Within DFT (PBEsol), the (010) surface of Ca2Ge2Se3Te3 (Cm) (4.8 Å film) is found to have an average distance from each atom to its closest neighbor of 2.629 Å, a film thickness t from the outermost nuclear positions of 3.475 Å and a minimum atomic pair distance r_min of 2.420 Å.
A (112̄0)-oriented surface of CuGaTe₂ (No. 166) (4.0 Å film) was studied in DFT (PBE), where its theoretical energy band gap equals 1.3 eV. In experiments on bulk CuGaTe2 (chalcopyrite, I-42d), the band gap is 1.18 eV.
Within DFT (PBE), Ca₃MgF₈ (No. 221) is found to have a highest Γ-point phonon frequency of the simulation cell of 402.7 cm^-1.
Within DFT (PBE), D023 ZrAl₃ (No. 139) is found to have a lattice parameter along the a axis of 4.015 Å, a unit-cell parameter c of 17.32 Å, a ρ_calc of 4.095 g cm⁻³, an average distance from each atom to its closest neighbor of 2.840 Å and a minimum atomic pair distance r_min of 2.839 Å. In experiments on ZrAl3 (I4/mmm), a = 3.999, c = 17.283 Å (diffraction) and the density is 4.1 g/cm³ (tetragonal).
A neutral Sb vacancy (next to 6 Te) in a sheet of Sb2SeTe2 (35-atom cell, from the pure elements) was studied in MACE-MPA-0 (machine-learned potential), where its formation enthalpy equals 1.0 eV.
A thin (100)-oriented layer of WMoGe₂Si₂ (about 8 Å thick (on the ordered crystal's own axes), with Hf for the outermost Ge) was studied in LDA (VWN), where its electronic DOS in a window of about ±0.2 eV centered on the Fermi energy equals 0.668 states/eV per atom.
Within AM05, Cu substituting for Ni (site 4 of 7) in Fe2Co2PtNi7 (Pmm2) (14.3% Cu) is found to have an electronic DOS in a window of about ±0.4 eV centered on the Fermi energy of 1.039 states/eV per atom, a spin polarization near the Fermi level of -56.54 %, a net spin magnetization integrated over the cell of 12.82 μB and a largest atomic spin magnetic moment of 2.842 μB.
A (001)-oriented surface of rock-salt ThN (No. 225) (12.8 Å film) was studied in r²SCAN+rVV10, where its electronic DOS in a window of about ±0.2 eV centered on the Fermi energy equals 0.453 states/eV per atom.
A substitutional selenium impurity at the phosphorus site (next to 2 P) in HgP₄ (No. 14) (1 in 24) was studied in PBEsol+D3(BJ) (remark: doubtful: it includes the strain energy of another functional's geometry), where its substitution energy E_sub equals 0.5 eV.
The (11-20) surface of TaNbC2 (P-6m2) (7.4 Å film) was studied in DFT (PBE), where its surface energy per unit area equals 2.3 J m-2.
Within WC, Fe₂O₃ (No. 167) is found to have a theoretical energy band gap of 0.0 eV. Experiment gives Fe2O3 (α, R-3c) a band gap of 2.2 eV (pure).
NaSbSSe (R3m) was studied in HSE06@PBE, where its theoretical min. direct gap equals 1.669 eV.
Nb2WTaMo (Amm2) was studied in r2SCAN meta-GGA, where its formation energy equals -0.1 eV/atom.
Within DFT-LDA, AlGa₅As₂Sb₄ (No. 21) is found to have a mean Al–neighbor distance (4 nearest neighbors) of 2.612 Å.
Within PBE+D3(BJ), a substitutional zinc impurity at the indium site (site 3 of 4) in In₄Se₃S (No. 156) (1 in 16) is found to have a lattice parameter along the a axis of 3.996 Å, a unit-cell parameter c of 16.16 Å, an avg. dopant–NN distance (4 neighbors) of 2.460 Å and a relative change in mean atomic volume of -2.041 %.
A substitutional magnesium impurity at the copper site in chalcopyrite CuGaSe₂ (No. 122) (1 in 8) was studied in DFT (PBE), where its lattice parameter along the a axis equals 5.735 Å, its unit-cell parameter c equals 11.40 Å, its avg. dopant–NN distance (4 neighbors) equals 2.587 Å and its relative change in mean atomic volume equals 2.639 %.
Ti substituting for Al in Li2GaAlO4 (C2221) (25% Ti) was studied in DFT (PBE), where its theoretical largest energy gap near the Fermi level equals 3.926 eV and its theoretical occupied-unoccupied gap equals 0.000 eV.
A (111) film of ZrIr3 (about 9 Å thick, with Cd for the outermost Ir) was studied in DFT (PBE), where its electronic DOS in a window of about ±0.2 eV centered on the Fermi energy equals 0.530 states/eV per atom.
Within DFT-LDA, a two-dimensional crystal of alpha-PtO₂ (No. 164) (1 layer) is found to have a cleavage energy Ecl of 0.2 J m-2.
α-MnAs (No. 194) was studied in DFT (PBE), where its electronic DOS in a window of about ±0.4 eV centered on the Fermi energy equals 0.717 states/eV per atom, its spin polarization near the Fermi level equals -19.46 % and its largest atomic spin magnetic moment equals 2.881 μB. As measured, it has an ordered moment of 2.7 μB (powder, for Mn, 293 K, form factor extrapolated to H = 0, neutron diffraction).
Cu₃Sn (No. 194) was studied in r2SCAN meta-GGA, where its formation energy equals 0.0 eV/atom. When Cu3Sn (ε) is measured, the formation enthalpy is -30 kJ/mol.
A (110)-oriented surface of orthorhombic tridymite (SiO₂) (No. 20) (13.2 Å film) was studied in DFT (PBE), where its ionization energy equals 6.5 eV. Experimentally, SiO2 (amorphous) has an ionisation energy of 9.4 eV.
A (112̄0)-oriented surface of MgGeN₂ (No. 156) (9.7 Å film) was studied in PBE+D3(BJ), where its EA equals 4.0 eV.
The (010) surface of Ge2STe (Cm) (4.0 Å film) was studied in DFT (PBE), where its ionization energy equals 5.0 eV.